Computed values

MgAu4CuAl2(10-10) surface (space group R-3m), 6.4 Å thick film; vdW-DF3-opt1; computed band gap: 0.00 eV
MgTiO3 (space group P-1); r²SCAN+rVV10; computed band gap: 3.98 eV; vs experiment: MgTiO3 (R-3): band gap = 3.7 eV (298 K)
TaNb4CN4 (space group I4mm), (110) surface, 8.8 Å film; HSEsol; computed band gap: 0.00 eV
Hf2WSi2(100) surface (space group P4/mbm), 13.2 Å thick film; r²SCAN+SOC; computed band gap: 0.00 eV
fergusonite gadolinium tantalate(110) surface (space group C2/c), 9.6 Å thick film; r²SCAN; computed band gap: 4.14 eV
CsSrBiBr6(11-20) surface (space group P312), 3.8 Å thick film; HSE; computed band gap: 3.45 eV
Ag2In(001) surface (space group Pnma), 13.2 Å thick film; GGA-PBEsol; computed band gap: 0.00 eV
PtCu2Al2(11-20) surface (space group P3m1), 6.1 Å thick film; HSE; computed band gap: 0.00 eV
BiSF (space group P63mc), (11-20) surface, 6.0 Å film; HISS; computed band gap: 3.60 eV
Ti4CoBi2(101) surface (space group I4/mcm), 10.9 Å thick film; HSEsol; computed band gap: 0.00 eV
Ni2CuAl (space group Pmmm); HSE; computed band gap: 0.00 eV
Cs2TaBr6(0001) surface (space group P-3m1), 12.5 Å thick film; MS0; computed band gap: 0.00 eV
TiS3 (space group Cmcm), sheet, 3 layers; HISS; computed band gap: 1.39 eV; vs experiment: TiS3 (P21/m): optical gap = 1.07 eV (at an unstated temperature, from the photocurrent's spectrum, on interconnected ribbons)
Zn3In(001) surface (space group Cmcm), 8.4 Å thick film; GGA-PBEsol; computed band gap: 0.00 eV
Sc2Zr3Zn2 (space group R3m); HSE; computed band gap: 0.00 eV
rock-salt tin selenide(110) surface (space group Fm-3m), 14.7 Å thick film; GGA-PBEsol; computed band gap: 0.00 eV; vs experiment: bulk SnSe (orthorhombic distorted rock salt): band gap = 0.9 eV (300 K, indirect)
La2YGa3N6 (space group C2); HSE; computed band gap: 3.78 eV
WPt2Cu (space group Cmmm); HSE; computed band gap: 0.00 eV
lithium oxide (Li2O) (space group P42/mnm), (101)-oriented surface, 12.4 Å thick film; HSE; computed band gap: 4.09 eV; vs experiment: bulk Li2O (Fm-3m): band gap = 8.0 eV (single crystal)
CuSiAsS(11-20) surface (space group R3m), 3.8 Å thick film; HSE; computed band gap: 1.99 eV
CuBiO3 (space group P21/c); HSE; computed band gap: 1.81 eV
tin dioxide (SnO2) (space group Pnma); sX-LDA; computed band gap: 2.46 eV; vs experiment: SnO2 (P42/mnm): band gap = 3.6 eV (n-type)
LaBi2Sb2(001) surface (space group Cmcm), 4.7 Å thick film; LDA; computed band gap: 0.00 eV
barium chromate (BaCrO4) (space group Pnma), (100)-oriented surface, 4.5 Å thick film; HSE; computed band gap: 4.60 eV; vs experiment: bulk BaCrO4 (Pnma): band gap = 2.6 eV